Benchmark for B2 TmMg (Pm-3m)

### Volume
| source | value | notes |
|---|---|---|
| GGA-PBE | 26.41 Å³/atom | calculated |
| r²SCAN | 26.27 Å³/atom | calculated |
| PET-OMat-S (machine-learned potential) | 26.3 Å³/atom | calculated |
| LDA | 25.94 Å³/atom | calculated |
| experiment | 25.47 Å³/atom | diffraction |
| experiment | 26.35 Å³/atom | diffraction |

### Lattice constant a
| source | value | notes |
|---|---|---|
| LDA | 3.73 Å | calculated |
| experiment | 3.744 Å | CsCl type, 298 K |
| experiment | 3.707 Å | diffraction |
| experiment | 3.749 Å | diffraction |